Calculated properties

According to r²SCAN, Sc4Hf3NbN8 in R-3m has an interband contribution to ε2 at 3 eV of 2.3 and an interband contribution to ε2 at 5 eV of 4.5.

At the GW (G₀W₀@r2SCAN) level, MgSnN2 in I-42d shows a calculated smallest direct band-gap energy Eg,dir of 2.40 eV, a QP weight at the VBM of 0.75, a quasiparticle weight at the conduction band minimum of 0.80, a calculated band gap with SOC of 2.40 eV and a calculated min. direct gap (incl. SOC) of 2.40 eV. Experiment gives MgSnN2 (alloy, Fm-3m) a band gap of 2.3 eV.

According to r²SCAN, Nb3MoGa in Imma has a Ga 4p electron count per atom (filled states) of 2.3 and a DOS-weighted average of E − EF over occupied Ga 4p states of -2.96 eV.

According to r2SCAN+rVV10, Mn3Sb4(N2H4)2(OH)2S8 in P-1 has a mh* (2° from b) of 16 m_0.

At the r²SCAN level, Ti4InGeC2 in P-6m2 shows a plasma energy of 3.62 eV, a r.m.s. Fermi speed of 4.37 ×10⁵ m/s, a ρ0λ product of 16.7 ×10⁻¹⁶ Ω m², a lowest Drude plasma frequency of 2.65 eV, a ħω_p (max) of 4.01 eV and a product of resistivity and electron mean free path along the most favourable axis of 13.6 ×10⁻¹⁶ Ω m².

At the r²SCAN level, Mn2Pt9As in P4/mmm shows a magnetic polarization J of 0.65 T and an electron spin polarisation at εF of 12 %.

At the r2SCAN+rVV10 level, RbSCl3 in P-1 shows a volume of 29 Å3/atom.

According to r²SCAN, Ba2PaNpO6 in Fm-3m has a Pa local moment of 0.62 μ_B and a Np local moment of 2.67 μ_B.

According to r2SCAN+rVV10, Rb2UPuSe4 in P2/m has a volume of 32 Å3/atom.

According to r²SCAN, BaIrZn3 in P4/nmm has a reflectance dip wavelength of 710 nm and a reflectance at the local minimum of the reflection spectrum of 17 %.

At the r²SCAN level, CoSb2 in Pnnm shows a real part of the relative permittivity at 633 nm of 23 and an imaginary permittivity ε″ at 633 nm of 22.

At the r²SCAN level, SrRh2SnAs in P4/nmm shows a calculated energy band gap of 0.0 eV.